Computed values

As measured, ZnY (Pm-3m) has a volume of 22.90 Å³/atom (diffraction). According to DFT (PBEsol), B2 ZnY has an average volume per atom of 21.8 Å³ per atom.

At the DFT (PBE) level, CuAgCl2 [P3m1, #156] shows a computed direct gap Eg,dir of 0.328 eV.